Simulation summary

## antiferrodistortive strontium titanium trioxide
PBEsol+U results
computed largest gap near E$_F$: 2.253 eV
computed gap between the highest occupied and lowest unoccupied levels: 2.253 eV
experimental value: band gap 3.26 eV (perovskite, single crystal, 3 K, optical absorption)

## KF (Fm-3m), (001) surface, 5.3 Å film
GGA-PBEsol results
surface energy: 0.19 J m-2

## orthorhombic MoW$_2$Si$_6$(001) surface (C222), 19.9 Å slab
DFT-LDA results
vacuum work function: 4.51 eV

## hexagonal WN (tungsten mononitride) (P6$_3$mc), neutral C interstitial, 36-atom supercell, W-rich conditions
GGA-PBE results
remark: doubtful: it includes the strain energy of another functional's geometry
defect formation energy: 1.62 eV